Computed values

CrB-type ScSi was studied in PBEsol, where its formation energy per atom equals -0.91 eV/atom.
Within r2SCAN, C1 N3 Nb4 (space group #221) is found to have a formation energy per atom of -1.01 eV/atom.
Within SevenNet-l3i5+D3(BJ) (machine-learned potential), Na1 O3 Ta1 (space group #161) (remark: doubtful) is found to have a formation energy per atom of -2.70 eV/atom. Experiment gives Na1 O3 Ta1 (orthorhombic perovskite, Pnma) a formation enthalpy of -1378 kJ/mol (powder, 298 K, oxide melt solution calorimetry with thermochemical cycle).
Al8 C3 Ge2 Si1 (space group #8) was studied in LDA, where its formation energy per atom equals 0.15 eV/atom.
Ge1 Pd1 Pt1 Si1 (space group #31) was studied in PBE, where its formation energy per atom equals -0.53 eV/atom.
Within PBEsol, Hf1 O6 Sr2 Ti1 (space group #225) is found to have a formation energy per atom of -3.38 eV/atom.
Within PBEsol, Al2 Au1 Cu1 (space group #11) is found to have a formation energy per atom of -0.27 eV/atom.
Ag3Cu3Sn2 (space group Pmm2) was studied in PBE+D3(BJ) (remark: doubtful: it includes the strain energy of another functional's geometry), where its formation energy per atom equals 0.07 eV/atom.
Cd1 Mg1 S1 Te1 (space group #156) was studied in PET-MAD-S 1.6 (machine-learned potential), where its formation energy per atom equals -0.96 eV/atom.
Rb2CO3 (space group P63/mcm) was studied in MACE-MPA-0 (machine-learned potential), where its formation energy per atom equals -1.83 eV/atom. When Rb2CO3 (monoclinic, P21/c) is measured, the formation enthalpy is -1134 kJ/mol, or -1.959 eV/atom (298 K).
Within r2SCAN, AgGaTe2 (space group I-42d) is found to have a formation energy per atom of -0.35 eV/atom. In the lab, it shows a formation enthalpy of -140.2 kJ/mol.
Within SevenNet-0 (machine-learned potential), Al1 N2 Y1 (space group #156) is found to have a formation energy per atom of -1.25 eV/atom.
rhombohedral In₂O₃ was studied in PBE (remark: doubtful: it includes the strain energy of another functional's geometry), where its formation energy per atom equals -1.54 eV/atom. Measurements on it find a formation enthalpy of -925.92 kJ/mol (α, 298 K).
A sheet of SnGeSb4Te8 (space group Cm) (1 layer) was studied in PET-OMat-S+D3(BJ) (machine-learned potential), where its formation energy per atom equals -0.08 eV/atom.
Within PBE, Al3As2Sb (space group Imm2) is found to have a formation energy per atom of -0.36 eV/atom.
Within PET-OMAD-S (machine-learned potential), a 2D sheet of 4H-PbI₂ (1-layer-thick film) (remark: doubtful: it includes the strain energy of another functional's geometry) is found to have a formation energy per atom of -0.77 eV/atom.
Within PBE, C2 Nb1 Si1 (space group #8) is found to have a formation energy per atom of 0.02 eV/atom.
Within PBE, Cs2 S3 (space group #36) (remark: doubtful: it includes the strain energy of another functional's geometry) is found to have a formation energy per atom of -1.01 eV/atom.
ordered Sc₀.₆Al₀.₄N (space group #12) was studied in PBEsol, where its formation energy per atom equals -1.72 eV/atom.
LaYTa2O8 (space group P2) was studied in SevenNet-l3i5 (machine-learned potential), where its formation energy per atom equals -3.25 eV/atom.
Fe2 Pd3 Pt3 (space group #42) was studied in SevenNet-l3i5 (machine-learned potential), where its formation energy per atom equals -0.11 eV/atom.
Al1 N3 Sr3 (space group #176) was studied in PET-OMat-S (machine-learned potential), where its formation energy per atom equals -0.85 eV/atom.
Within PBE, Cd1 Pb1 (space group #187) (remark: doubtful: it includes the strain energy of another functional's geometry) is found to have a formation energy per atom of 0.08 eV/atom.
Within PET-OMat-S (machine-learned potential), Co3 Mo3 Si2 Sn2 (space group #6) is found to have a formation energy per atom of -0.08 eV/atom.